Computed values

SCAN+rVV10 predicts that ordered In0.2Al0.8P0.2Sb0.8 (space group I-4, no. 82) has a volume of 28.0 Å^3/atom.
PBEsol predicts that AgH2OCl (space group Pmma, no. 51) (-2% isotropic strain within the (001) plane) has a volume of 13.1 Å^3/atom.
PET-OMat-S (machine-learned potential) gives the titanium iridium germanide TiIr4Ge3 (space group I4/mmm, no. 139) a volume of 15.0 Å^3/atom.
r2SCAN gives the Ir-Co-Ag compound IrCo5Ag2 (space group Amm2, no. 38) a volume of 13.1 Å^3/atom.
WC gives CsCl-type stannous telluride a volume of 27.7 Å^3/atom. Experimentally, SnTe (Fm-3m) has a volume of 31.45 Å³/atom (diffraction).
r2SCAN predicts that Pb3SnSe2Te2 (space group R3m, no. 160) has a volume of 31.5 Å^3/atom.
r2SCAN gives Sr3C (space group Cmme) a volume of 37.0 Å^3/atom.
PET-OMat-S (machine-learned potential) gives Ca2SnPbAsP (space group P4mm) (+2% biaxial strain in the (001) plane) a volume of 28.9 Å^3/atom.
PBEsol gives ordered GeS0.25Se0.75 (space group P4/mmm, no. 123) a volume of 20.9 Å^3/atom.
r2SCAN+D3(BJ) gives the hafnium zirconium vanadium telluride HfZrVTe6 (space group Cm, no. 8) (ferromagnetically ordered) a volume of 29.1 Å^3/atom.
r2SCAN predicts that TiFe3Ga2 (space group P4/mmm) (remark: doubtful: it relaxed to a cell whose proportions differ from the given one's by over 8%) has a volume of 13.2 Å^3/atom.
HSE06+D3 predicts that C2H7N3O2 (space group P-1) has a volume of 7.8 Å^3/atom. Measurements on C2H7N3O2 (P-1) find a volume of 7.98 Å³/atom (293 K, diffraction).
r2SCAN predicts that GdCdAsO (space group P4/nmm, no. 129) (-0.8% isotropic strain within the (001) plane) has a volume of 19.2 Å^3/atom.
r2SCAN predicts that B2 cadmium monoxide has a volume of 12.2 Å^3/atom. When CdO (Fm-3m) is measured, the volume is 12.95 Å³/atom (diffraction).
r2SCAN predicts that the Ti-V-Mn compound TiV6Mn2 (space group C2/m, no. 12) has a volume of 12.8 Å^3/atom.
HSE06+D3 gives C6H16O4P2 (space group P-1) (at 8 GPa) a volume of 6.8 Å^3/atom. Measurements on C6H16O4P2 (P-1) at ambient pressure find a volume of 9.21 Å³/atom (294 K, diffraction).